Computed values

CuRb2S4V [Fddd] by r2SCAN → a-axis length 5.422 Å, cell parameter along the b axis 13.441 Å, lattice constant c 23.616 Å; vs experiment: a = 5.448, b = 13.31, c = 23.431 Å (293 K, diffraction, on the paper's own axes)
beta-ruthenium tetraphosphide by revTPSS → a-axis length 4.712 Å, cell parameter along the b axis 7.139 Å, lattice constant c 7.516 Å, angle between the b and c axes 111.15 deg, crystallographic angle β 90.41 deg, unit-cell parameter γ 100.35 deg; vs experiment: a = 4.713 Å (diffraction, on the paper's own axes)
cubic zirconium tungstate [P2_13] by r²SCANh → a-axis length 9.190 Å; vs experiment: a = 9.159 Å (cubic)
In4(P2S6)3 [P21/c] by HSEsol → a-axis length 7.015 Å, cell parameter along the b axis 10.481 Å, lattice constant c 18.146 Å, crystallographic angle β 106.71 deg